## trigonal Zr₆PdSn₂ intermetallic (No. 157), V(Sn)⁰ center, 27-atom cell, μi = μi(pure element)
r2SCAN-L results
remark: doubtful: it includes the strain energy of another functional's geometry
E_f: 3.58 eV

## rhombohedral PbSSeSn (11-20) (No. 160), film 6.3 angstroms in thickness
DFT-LDA results
remark: doubtful: the cells may differ in a second way, such as a distortion that only some of them made, so their differences needn't come from the stated change
E_vac − E_VBM: 4.64 eV

## tetragonal zirconium tantalum carbide (ZrTa₄C₅) (No. 139), (1 1 0) facet, film 9.0 angstroms in thickness
r2SCAN meta-GGA results
electron work function: 3.34 eV
experiment: Ta0.8Zr0.2C (alloy): work function 4.01 eV (polycrystal, 1800 K, effective work function for A = 120 A/cm2/K2, vacuum hot-pressed, thermionic emission)

## monoclinic rubidium copper zirconium sulfide (Rb₂Cu₂ZrS₄) (No. 12)
GGA-PBEsol results
frequency of the lowest Γ-point optical mode (negative values denote imaginary frequencies): 66.28 cm^-1

## K2Pt (Fm-3m), (110) surface, 10.6 Å film
GGA-PBEsol results
specific surface energy: 0.26 J m⁻²

## trigonal BrSbTe (No. 156), 2D slab, 1L
HSE06+D3(BJ) results
CBM effective mass: 0.16 m_0

## tetragonal lanthanum ruthenium germanide (LaRu₂Ge₂) (No. 139), (1 0 0) facet, film 4.3 angstroms in thickness
WC results
electron work function: 3.97 eV

## rhombohedral hafnium indium telluride (Hf₄InTe₈) (No. 166), V(Hf)⁰ center (site 1 of 2), 26-atom simulation cell
MS1 results
electronic density of states near the Fermi level (within about 0.4 eV): 0.299 states/eV per atom

## orthorhombic chromium disilicide (0 0 1) (No. 70), film 10.5 angstroms in thickness
r2SCAN meta-GGA results
largest atomic spin magnetic moment: 2.061 μB

## orthorhombic yttrium gold silicide (Y₃Au₄Si₄) (No. 71), Si(Au)⁰ center (4-fold site), 33-atom cell, μi = μi(pure element)
HSE06 hybrid DFT results
remark: doubtful: it includes the strain energy of another functional's geometry
E_f: 0.97 eV

## monoclinic cobalt nickel telluride (CoNiTe₄) (No. 12), (0 1 0) facet, film 7.7 angstroms in thickness
r2SCAN meta-GGA results
electronic density of states near the Fermi level (within about 0.2 eV): 0.488 states/eV per atom

## tetragonal Ni₄InSn₆ intermetallic (No. 121), (0 0 1) facet, film 4.7 angstroms in thickness
optB86b-vdW results
remark: doubtful: it includes the strain energy of another functional's geometry
specific surface energy: 0.96 J m⁻²

## tetragonal Nb₂VAu intermetallic (No. 123), (1 1 0) facet, film 6.8 angstroms in thickness
r2SCAN meta-GGA results
mean nearest-neighbour distance: 2.654 Å
z_max − z_min of the slab's atomic positions: 4.522 Å
shortest nearest-neighbor distance: 2.551 Å

## tetragonal tin titanium oxide (Sn₂TiO₄) (No. 135)
r2SCAN meta-GGA results
a: 8.536 Å
cell length c: 5.924 Å
experiment: a = 8.492, c = 5.923 Å (X-ray diffraction)

## monoclinic Br₂ClCs₂Hg₂I₃ (No. 6)
GAM results
remark: doubtful
hole effective mass mh* harmonically averaged over directions: 1.742 m_0

## rhombohedral hafnium tungsten titanium carbide (Hf₂WTiC₄) (No. 160), (11-20) facet, film 6.3 angstroms in thickness
HSE06 hybrid DFT results
calculated VBM–CBM gap: 0.00 eV

## orthorhombic dicalcium cuprate (No. 71)
HSE06 hybrid DFT results
electronic density of states near the Fermi level (within about 0.4 eV): 0.088 states/eV per atom

## tetragonal Ta₃Cr intermetallic (No. 123), (1 1 0) facet, film 4.5 angstroms in thickness
r2SCAN meta-GGA results
remark: doubtful
electronic density of states near the Fermi level (within about 0.2 eV): 1.426 states/eV per atom

## KH3Cu2P2O8F2 (C2/m), neutral H vacancy (2-fold site), 36-atom cell, from the pure elements
r2SCAN meta-GGA results
E_f: 2.38 eV

## hexagonal strontium zinc aluminum silicide (Sr₄Zn₂AlSi₅) (No. 187), Srᵢ⁰ center, 36-atom simulation cell
TASK results
electronic density of states near the Fermi level (within about 0.4 eV): 0.281 states/eV per atom

## tetragonal ZnAl intermetallic (No. 129)
GGA-PBEsol results
E_f: 0.01 eV/atom

## GeC (P3m1), N substituting for C (site 4 of 5), 1 in 15
r2SCAN meta-GGA results
calculated widest gap in the density of states around EF: 2.021 eV
calculated gap between the highest occupied and lowest unoccupied levels: 0.000 eV

## monoclinic elemental silicon (0 1 0) (No. 11), H-passivated thin film, t = 9.6 Å
HSE06 hybrid DFT results
film thickness t between the outermost non-hydrogen atom centers: 7.822 Å
minimum interatomic distance excluding H atoms: 2.283 Å

## monoclinic La₂O₉SiTi₂ (No. 12), Hf(La) center (19-fold site), 1/4 substitution
HSE06 hybrid DFT results
calculated widest gap in the density of states around EF: 3.509 eV
calculated gap between the highest occupied and lowest unoccupied levels: 0.000 eV